Simulation summary

| formula | symmetry | system | method | remark | theoretical band-gap energy [eV] | measured |
|---|---|---|---|---|---|---|
| AgIn2SbTe2 | I-4m2 | start: r²SCAN | GW (G₀W₀@r2SCAN) | - | 0.42 | - |
| ordered Mg0.125Cd0.875Te | F-43m, No. 216 | - | DFT-HSE06 | - | 1.76 | - |
| LiPdCu | P3m1, No. 156 | - | DFT-r2SCAN | - | 0.00 | - |
| Zr5Ge3B | P63/mcm, No. 193 | - | DFT-r2SCAN | - | 0.00 | - |
| Cd2Ge2AsP3 | C2, No. 5 | - | r2SCAN+rVV10 | - | 1.01 | - |
| 2H-TaSe2 | P63/mmc | no spin | r2SCAN+rVV10 | - | 0.00 | TaSe2 (2H, P63/mmc): band gap = 0 eV (a metal, no gap) |
| Ga2GeTe | I-42d, No. 122 | - | evGW0 | - | 1.25 | - |
| InGa2AlO6 | C2/c, No. 15 | - | DD-RSH-CAM with spin-orbit coupling | - | 5.38 | - |
| Sn8TaNb7O28 | Cm, No. 8 | - | r2SCANh | - | 2.53 | - |
| Ni4SiP | Pnma, No. 62 | - | DFT-HSE06 | - | 0.00 | - |
| La2Re2Si2C | C2/m, No. 12 | - | DFT-r2SCAN | - | 0.00 | - |
| Rb2NaCeF6 | Fm-3m | - | HSEsol | - | 3.40 | - |
| MgIn2N2 | R-3m, No. 166 | - | DFT-HSE06 | - | 1.08 | - |
| NdNiGa2 | Cmmm, No. 65 | - | DFT-r2SCAN | 4f levels left out | 0.00 | - |
| CsTlO | C2/m, No. 12 | - | DFT-HSE06 | - | 2.19 | - |
| La2HfSe5 | Pnma, No. 62 | - | r2SCANh | - | 1.58 | - |
| CdSnO3 | Pnma, No. 62 | - | DD-RSH-CAM with spin-orbit coupling | - | 3.54 | optical gap = 3.0 eV (at an unstated temperature) |
| BaWO4 | P21/c, No. 14 | - | DFT-HSE06 | - | 5.08 | - |
| Pd8Ge2Sb | C2/m, No. 12 | - | DFT-r2SCAN | - | 0.00 | - |
| Li2Pd3Cu3 | Pmmm, No. 47 | - | DFT-r2SCAN | - | 0.00 | - |
| CsSrAsTe3 | P21/c, No. 14 | - | DFT-HSE06 | - | 1.59 | - |
| NaCaLuF6 | Imm2, No. 44 | - | HSEsol | - | 8.97 | - |
| ordered Mg0.5Hg0.5F2 | P21/c, No. 14 | - | DFT-HSE06 | - | 4.28 | - |
| CaPdF4 | I4/mcm, No. 140 | - | DFT-HSE06 | - | 3.44 | - |
| Zn7Hf8SbF48 | P-1, No. 2 | - | PBE0 | - | 3.14 | - |
| Y16RuW7O48 | P1 | - | DFT-HSE06 | - | 1.77 | - |
| Cu2SiTeS2 | Imm2, No. 44 | - | DFT-r2SCAN | - | 0.85 | - |
| Ca2ZnF6 | P-31m, No. 162 | - | DFT-HSE06 | - | 8.15 | - |
| CrNbI6 | R3 | - | DFT-HSE06 | - | 0.94 | - |
| Zr3BiN | Cmcm | - | DFT-HSE06 | - | 0.00 | - |
| Ag16Mg7Ga8SnF56 | C2/m, No. 12 | - | DFT-HSE06 | - | 2.69 | - |
| Er2Hf2O7 pyrochlore | - | - | DFT-HSE06 | 4f levels left out | 4.44 | - |